Simulation summary

According to SG4, the Pt2AuZn6 (010) surface in C2/m, monoclinic (film 7.6 angstroms in thickness) (remark: doubtful: it includes the strain energy of another functional's geometry) has a γ_surf of 1.50 J m⁻².

At the AM05 level, a Si atom occupying a W lattice site in MoPt2-type WPt2 (substituted fraction x = 1/9) shows a near-Fermi-level density of states (DOS, window half-width ≈ 0.4 eV) of 0.513 states/eV per atom.

At the GGA-PBEsol level, the Sr3BeN2O (110) surface in P4/mmm, tetragonal (film 13.2 angstroms in thickness) shows an IP of 2.86 eV.

At the HSE level, the ordered In0.75Ga0.25P0.25As0.75 (010) surface in Cm, monoclinic (film 10.5 angstroms in thickness) shows a calculated lowest direct bandgap of 1.487 eV.

At the rev-vdW-DF2 level, a neutral In monovacancy (site 3 of 4) in ordered InTe0.5Se0.5 in P3m1, trigonal (32-site supercell, all Δμ = 0 relative to the elemental phases) shows a formation energy of 1.83 eV.

According to HSE, an In atom occupying a Ga lattice site in Sr2RuGa6 in P-3, trigonal (substituted fraction x = 1/18) has a near-Fermi-level density of states (DOS, window half-width ≈ 0.4 eV) of 0.337 states/eV per atom.

According to GGA-PBEsol, the epsilon-Fe3Ge (10-11) surface (film 9.0 angstroms in thickness) has a near-Fermi-level density of states (DOS, window half-width ≈ 0.2 eV) of 0.898 states/eV per atom, a DOS spin polarization near EF of -24.34 % and a maximum atom-resolved spin moment of 2.437 μB.

According to r²SCAN+SOC, the La3Bi2S (11-20) surface in P-3m1, trigonal (film 6.7 angstroms in thickness) (remark: doubtful: it includes the strain energy of another functional's geometry) has a γ_surf of 0.91 J m⁻².

At the SevenNet-0 (machine-learned potential) level, cubic Sc2O3 shows a formation energy from the elements of -3.60 eV per atom. Experiment gives Sc2O3 (Ia-3) a formation enthalpy of -1908 kJ/mol (298 K, Kubaschewski thermochemical tables).

According to MACE-MPA-0 (machine-learned potential), NbNiCuAl in I-4m2 has a polycrystalline shear modulus in the Voigt-Reuss-Hill approximation of 54.56 GPa, an E_VRH of 148.3 GPa, an elastic stiffness constant C11 of 210.4 GPa, an elastic stiffness constant C12 of 157.1 GPa, an elastic stiffness constant C44 of 87.85 GPa and a ν (Hill average) of 0.359.

According to r²SCAN+SOC, neutral Sc on the Ga site in ordered ScIn0.8Ga0.2 in P4/mmm, tetragonal (40-site supercell, all Δμ = 0 relative to the elemental phases) (remark: doubtful: it includes the strain energy of another functional's geometry) has a formation energy of 1.59 eV.

At the r²SCAN level, a Pd atom occupying a Pt lattice site in FeCo2PtNi4 in P4/mmm, tetragonal (substituted fraction x = 1/4) shows a lattice parameter a of 5.033 Å, a c of 3.624 Å, an avg. dopant–NN distance (12 neighbors) of 2.544 Å and a change in average atomic volume of -0.197 %.

According to PBEsol+SOC, the TiMnRh2 (110) surface in P4/mmm, tetragonal (film 6.5 angstroms in thickness) has a γ_surf of 2.10 J m⁻².

At the TM level, the KLiS (100) surface in P4/nmm, tetragonal (film 12.8 angstroms in thickness) shows an electron affinity (EA) of 1.61 eV.

At the BLYP level, the (110) surface of Hf4Pd in I4/mmm (9.0 Å film) shows a near-Fermi-level density of states (DOS, window half-width ≈ 0.2 eV) of 1.086 states/eV per atom.

At the HISS level, a sheet of CeH2P2O6 in P-3m1 (3 layers) shows an IP of 8.46 eV.